SrCaTe2 (P4/mmm), (110) face, t_film = 16.2 Å
functional: PBEsol
calculated smallest direct gap: 1.591 eV

W3S4Se2 (Cm)
functional: HSE06@PBE
calculated smallest direct gap: 2.027 eV

Ga2Al3Sb5 (Cm), (11-20) face, t_film = 4.3 Å
functional: PBEsol
calculated smallest direct gap: 1.385 eV

Li2ClF (P4/mmm), (110) face, t_film = 4.8 Å
functional: PBEsol
remark: doubtful: the cells may differ in a second way, such as a distortion that only some of them made, so their differences needn't come from the stated change
calculated smallest direct gap: 6.339 eV

WSSe (P-3m1)
functional: PBE0@PBE
calculated smallest direct gap: 2.867 eV
measured: WSSe (alloy, P63/mmc): optical gap = 1.77 eV (1 layer, micro-photoluminescence peak)

Mo2SSe3 (Pmn21), two-dimensional crystal, 2 ML
functional: HSE06@PBE
calculated smallest direct gap: 1.750 eV

Mg4ZnO5, (100) surface slab, thickness ≈ 9 Å, indexed as {211} in the underlying cubic cell, Sn substituted for the outermost Mg
functional: PBEsol
calculated smallest direct gap: 1.052 eV

cuprite-type Ag2O, (111) face, t_film = 5.4 Å
functional: HSEsol
calculated smallest direct gap: 1.654 eV
measured: bulk Ag2O (Pn-3m): band gap = 1.2 eV (approximate value)